First-principles data

MACE-MPA-0 (machine-learned potential) gives InAlNSb (R3m) a volume per atom of 22.0 Å³ per atom.
PBEsol gives ordered Sn0.125Si0.875 (No. 121) a volume per atom of 21.5 Å³ per atom.
EAM (force field) gives Pd a volume per atom of 14.7 Å³ per atom. When it is measured, the volume is 14.75 Å³/atom (diffraction).
PET-OMAD-S (machine-learned potential) gives Ga2InP3 (P3m1) a volume per atom of 21.9 Å³ per atom.
PBEsol gives diamond-cubic Ge (Fd-3m) (at 1 GPa) a volume per atom of 22.5 Å³ per atom. Experimentally, Ge (Fd-3m) at ambient pressure has a volume of 22.63 Å³/atom (298 K, diffraction).
PBEsol gives ordered K0.75Na0.25I (No. 221) a volume per atom of 40.5 Å³ per atom.
PBEsol gives CsCl-type CsBr (Pm-3m) a volume per atom of 38.3 Å³ per atom.
PBE+D2 predicts that MgO (at 1.5 GPa) has a volume per atom of 9.2 Å³ per atom. In experiments on MgO (Fm-3m) at ambient pressure, the volume is 9.35 Å³/atom (300 K, diffraction).
PBEsol predicts that CaF2 (No. 225) (at 4 GPa) has a volume per atom of 12.7 Å³ per atom. As measured, CaF2 (Fm-3m) at ambient pressure has a volume of 13.59 Å³/atom (diffraction).
PBE predicts that fluorite CdF2 (+0.75% biaxial strain in the (001) plane) has a volume per atom of 13.9 Å³ per atom. As measured, unstrained CdF2 (Fm-3m) has a volume of 13.03 Å³/atom (diffraction).
PBEsol predicts that TiMo3 (No. 10) has a volume per atom of 15.3 Å³ per atom.
PBE gives AlB2-type YB2 a volume per atom of 12.1 Å³ per atom. In the lab, it shows a volume of 11.98 Å³/atom (diffraction).
PBEsol gives Ga3N2As (I-4m2) a volume per atom of 14.5 Å³ per atom.
PBEsol gives ordered Sc0.5Ga0.5N (No. 156) (at 5 GPa) a volume per atom of 12.4 Å³ per atom.
GFN1-xTB (tight binding) gives β1-Ni3Si a volume per atom of 12.6 Å³ per atom.
EAM (force field) gives Au (Fm-3m) (at 1.5 GPa) a volume per atom of 16.8 Å³ per atom. Measurements on Au (Fm-3m) at ambient pressure find a volume of 16.88 Å³/atom (293 K, diffraction).